Simulation summary

We ran r2SCAN+rVV10 on a monoclinic SbSe2(001) slab (C2/m) and found that its surface energy is 0.21 J/m². When rhombohedral ZnCoF6 (R-3) is calculated with r2SCAN, the bulk modulus is 30 GPa. In the lab, Co2FeGe (Fm-3m) shows a saturation moment per atom of 1.39 μB (at 4.2 or 5 K). We ran PBEsol on Heusler Co2FeGe (Fm-3m) and found that its largest atomic moment is 2.76 μB, its magnetisation is 1.41 T, its size of the spin polarisation at Fermi level is 58 % and its lead of parallel spins over the best other order is 76 meV per magnetic atom. As measured, KH (Fm-3m) has a volume of 23.15 Å³/atom (diffraction). When rock-salt potassium hydride is calculated with r2SCAN, the volume is 22.6 Å³ per atom. We ran r2SCAN on hexagonal AcFe2H6 (P6/mmm) and found that its formation energy is -0.34 eV per atom. When monoclinic Ba2SiSe3S (P2_1/m) is calculated with diffusion Monte Carlo on cohesion (with LDA's fixed nodes), the cohesive energy by diffusion Monte Carlo is 4.48 eV per atom. When tetragonal PbMg2F6 (P4/mmm) is calculated with HSE06, the theoretical least direct gap is 6.74 eV and the theoretical band gap with spin-orbit coupling is 6.12 eV. We ran r2SCAN on orthorhombic W3O8 (Cmmm) and found that its density is 8.98 g/cm³, its energy above competing phases is 54 meV/atom, its cohesive energy is 6.47 eV/atom and its states at Fermi level is 0.24 per eV per atom.